SiC (space group P-6m2) / GFN1-xTB (tight binding) / compression modulus: 79 GPa; vs measured: SiC (phase not stated): bulk modulus 226 GPa (ceramic, ultrasonic pulse-echo)
monoclinic SnMgGe2N4 (space group Cm), ε_biax = +1.2% in the (001) plane / DFT-PBEsol / longest N bond length in the first coordination shell: 2.064 Å / out-of-plane strain ε⊥ for the (001) orientation: -0.708 %
tetragonal Sr2PbTiO6 (space group P4/mmm) / SevenNet-l3i5 (machine-learned potential) (remark: without LO-TO splitting) / highest optical phonon frequency at Γ: 704 cm⁻¹
L10 FePt (space group P4/mmm), ε_biax = -1.6% in the (001) plane / DFT-PBE / a: 2.680 Å / c-axis length: 3.827 Å / calculated density: 15.16 g/cm³ / average nearest-neighbor distance: 2.680 Å / shortest Fe nearest-neighbour distance: 2.680 Å / longest Fe bond length in the first coordination shell: 2.693 Å; vs measured: unstrained FePt (P4/mmm): a = 2.724, c = 3.72 Å (diffraction); unstrained FePt (tetraferroplatinum, P4/mmm): density 15.07 g/cm³
cubic Sr2CuSbO6 (space group Fm-3m), uniaxially strained by -1% along [001] / DFT-PBEsol / net magnetic moment μ: 0.0 μ_B/atom
tetragonal HfGeO4 (space group I-4m2) / DFT-PBE (remark: doubtful: it includes the strain energy of another functional's geometry) / formation enthalpy: -2.4 eV atom⁻¹
Zr3SnS8, freestanding sheet / WC (remark: doubtful: it includes the strain energy of another functional's geometry) / formation enthalpy: -1.2 eV atom⁻¹
CdSeMoO6, freestanding sheet / DFT-PBEsol / conduction band minimum below the vacuum level: 5.1 eV
hexagonal ordered W0.5Mo0.5S2 (space group P-6m2), (0001) in-plane biaxial strain of +2.4%, no out-of-plane cell relaxation / GFN1-xTB (tight binding) (remark: doubtful: it relaxed to a cell whose proportions differ from the given one's by over 8%) / CBM effective mass: 0.79 m_e
tetragonal Ba3GeSe4 (space group P4/mmm) / DFT (r2SCAN) / formation enthalpy: -1.7 eV atom⁻¹
rhombohedral Al6N5As (space group R32) / rVV10 / volume: 15 Å^3/atom
rhombohedral InGaAl2O6 (space group R3) / SCAN (remark: doubtful: it includes the strain energy of another functional's geometry) / formation enthalpy: -2.6 eV atom⁻¹
rhombohedral ordered CdSe0.5Te0.5 (space group R-3m) / PET-MAD-S 1.6 (machine-learned potential) / volume: 26 Å^3/atom
orthorhombic Pb3Se2Te (space group Immm), -2.4% strain along [010], no Poisson relaxation / DFT-PBE (remark: doubtful) / CBM effective mass: 0.13 m_e
tetragonal RbCaInP2 (space group P-4m2), ε_biax = +2.4% in the (001) plane / DFT-PBEsol / strain energy per atom: 7.324 meV per atom / ⟨σ∥⟩ (tension positive): 1.444 GPa
Al4SbAs3 (space group Amm2) / SevenNet-l3i5 (machine-learned potential) / compression modulus: 60 GPa